According to HSE06, cubic Zn4B6O13 (I-43m, cubic) has a bulk modulus in HSE06 of 200 GPa, a shear modulus in HSE06 of 99 GPa and a Young's modulus in HSE06 of 254 GPa. In experiments on Zn4B6O13 (I-43m), the bulk modulus is 196 GPa (from ultrasonic elastic constants).